Computed values

Task: estimate the DFT-PBE result for KLaCrO4 [Cmcm] (Amm2 configuration, 78% heteroatomic pairs).
Answer: density 5.240 g/cm³, mean distance to the nearest neighbour 2.098 Å, lattice constant a 5.407 Å, lattice constant b 12.89 Å and lattice constant c 5.348 Å

Task: estimate the DFT-PBE result for Pt6GeSb [I4mm].
Answer: density 17.11 g/cm³, mean distance to the nearest neighbour 2.761 Å, lattice constant a 3.928 Å, lattice constant c 17.17 Å and mean distance from the Ge site to its 12 nearest neighbours 2.810 Å

Task: estimate the DFT-PBEsol result for BaSiCO [P3m1].
Answer: density 4.315 g/cm³, mean distance to the nearest neighbour 2.046 Å, lattice constant a 3.682 Å, lattice constant c 6.339 Å and mean distance from the Ba site to its 4 nearest neighbours 2.585 Å

Task: estimate the DFT-PBE result for wurtzite InAs [P63mc].
Answer: density 5.356 g/cm³, mean distance to the nearest neighbour 2.671 Å, lattice constant a 4.357 Å, lattice constant c 7.157 Å and mean distance from the As site to its 4 nearest neighbours 2.673 Å
In the lab, it shows a = 4.274 Å (wurtzite). In the lab, InAs (F-43m) shows a density of 5.66 g/cm³ (300 K).

Task: estimate the DFT (r2SCAN) result for Al5PAs2Sb2 [R3m].
Answer: density 3.728 g/cm³, mean distance to the nearest neighbour 2.488 Å, lattice constant a 4.126 Å and mean distance from the Al site to its 4 nearest neighbours 2.532 Å

Q: What does DFT-PBE give for ZnTeO4 [Pnma]?
A: The density is 5.048 g/cm³, the mean distance to the nearest neighbour is 1.883 Å, the lattice constant a is 9.749 Å, the lattice constant b is 6.798 Å and the lattice constant c is 5.103 Å.

Task: estimate the DFT-PBEsol result for AuIn2Sb2 [Aea2].
Answer: density 9.005 g/cm³, mean distance to the nearest neighbour 2.850 Å, lattice constant a 6.423 Å, lattice constant b 11.79 Å, lattice constant c 6.529 Å and mean distance from the In site to its 4 nearest neighbours 2.953 Å

Q: What does DFT-PBE give for Pb2TiSnO6 [P4/mmm]?
A: The density is 8.465 g/cm³, the mean distance to the nearest neighbour is 2.154 Å, the lattice constant a is 4.061 Å, the lattice constant c is 8.054 Å and the mean distance from the Pb site to its 12 nearest neighbours is 2.864 Å.

Q: What does DFT-PBE give for Sr2TiNbSe6 [P4/mmm]?
A: The density is 5.032 g/cm³, the mean distance to the nearest neighbour is 2.711 Å, the lattice constant a is 5.065 Å, the lattice constant c is 10.16 Å and the mean distance from the Se site to its 2 nearest neighbours is 2.535 Å.

Q: What does DFT-PBEsol give for ZrSi3O8 [P3m1]?
A: The density is 2.110 g/cm³, the mean distance to the nearest neighbour is 1.640 Å, the lattice constant a is 5.440 Å, the lattice constant c is 9.316 Å and the mean distance from the Zr site to its 4 nearest neighbours is 1.917 Å.

Q: What does DFT-PBEsol give for Sn3SSe2 [I4/mmm]?
A: The density is 5.932 g/cm³, the mean distance to the nearest neighbour is 2.906 Å, the lattice constant a is 4.163 Å, the lattice constant c is 17.64 Å and the mean distance from the Sn site to its 6 nearest neighbours is 2.943 Å.

Q: What does DFT-PBE give for Tl2MnCoCl6 [P-3m1]?
A: The density is 4.640 g/cm³, the mean distance to the nearest neighbour is 2.645 Å, the lattice constant a is 7.101 Å, the lattice constant c is 6.026 Å and the mean distance from the Cl site to its 2 nearest neighbours is 2.478 Å.

Task: estimate the rev-vdW-DF2 result for Ge2SbGaS5 [P3m1].
Answer: density 4.419 g/cm³, mean distance to the nearest neighbour 2.607 Å, lattice constant a 3.768 Å, lattice constant c 15.19 Å and mean distance from the S site to its first shell of neighbours 2.675 Å

Q: What does DFT-PBEsol give for simple cubic As?
A: The density is 6.359 g/cm³, the mean distance to the nearest neighbour is 2.695 Å, the lattice constant a is 2.695 Å and the mean distance from the As site to its 6 nearest neighbours is 2.695 Å.
Experiment gives As (gray, rhombohedral, R-3m) a density of 5720 kg/m³ (293 K).

Task: estimate the DFT (r2SCAN) result for HfW [R-3m].
Answer: density 16.14 g/cm³, mean distance to the nearest neighbour 2.959 Å, lattice constant a 2.994 Å, lattice constant c 14.41 Å and shortest distance from W to another atom 2.959 Å

Task: estimate the DFT (LDA) result for InGaSb2 [Cm] (Cm order with 56% unlike pairs).
Answer: density 5.797 g/cm³, mean distance to the nearest neighbour 2.665 Å, lattice constant a 14.68 Å, lattice constant b 4.421 Å, lattice constant c 12.54 Å and β of the conventional cell 115.3 °

Task: estimate the DFT-PBEsol result for AgCuCoSn [F-43m].
Answer: density 9.903 g/cm³, mean distance to the nearest neighbour 2.669 Å, lattice constant a 6.163 Å and mean distance from the Co site to its 8 nearest neighbours 2.669 Å

Q: What does DFT-PBEsol give for AuCdGe8 [Cmmm]?
A: The density is 7.226 g/cm³, the mean distance to the nearest neighbour is 2.526 Å, the lattice constant a is 5.305 Å, the lattice constant b is 12.55 Å, the lattice constant c is 6.144 Å and the mean distance from the Ge site to its 4 nearest neighbours is 2.599 Å.

Task: estimate the DFT-PBEsol result for CrTi3MoN5 [I4mm] (remark: not the ground state).
Answer: density 6.491 g/cm³, mean distance to the nearest neighbour 2.056 Å, lattice constant a 2.964 Å, lattice constant c 21.06 Å and mean distance from the Mo site to its 6 nearest neighbours 2.119 Å

Task: estimate the DFT-PBE result for L12 Pd3Sn.
Answer: density 11.05 g/cm³, mean distance to the nearest neighbour 2.855 Å, lattice constant a 4.038 Å and mean distance from the Sn site to its 12 nearest neighbours 2.855 Å
As measured, it has a = 3.976 Å (single crystal, powder X-ray diffraction).

Task: estimate the DFT-PBE result for LuPrSn6 [P4/mmm].
Answer: density 8.110 g/cm³, mean distance to the nearest neighbour 3.309 Å, lattice constant a 4.743 Å, lattice constant c 9.358 Å and mean distance from the Pr site to its 12 nearest neighbours 3.364 Å

Task: estimate the DFT-PBEsol result for Pt5CoSi2Ge [Amm2].
Answer: density 15.18 g/cm³, mean distance to the nearest neighbour 2.374 Å, lattice constant a 3.603 Å, lattice constant b 11.28 Å, lattice constant c 6.263 Å and mean distance from the Pt site to its first shell of neighbours 2.728 Å

Q: What does rev-vdW-DF2 give for Pb2CrN2 [I4/mmm]?
A: The density is 8.446 g/cm³, the mean distance to the nearest neighbour is 2.096 Å, the lattice constant a is 3.572 Å, the lattice constant c is 15.24 Å and the mean distance from the Cr site to its 2 nearest neighbours is 1.781 Å.

Q: What does DFT-PBEsol give for TiC [P63mc]?
A: The density is 4.317 g/cm³, the mean distance to the nearest neighbour is 2.023 Å, the lattice constant a is 3.527 Å, the lattice constant c is 8.550 Å and the mean distance from the Ti site to its 4 nearest neighbours is 2.065 Å.
In experiments on TiC (cubic, Fm-3m), the density is 4.9 g/cm³.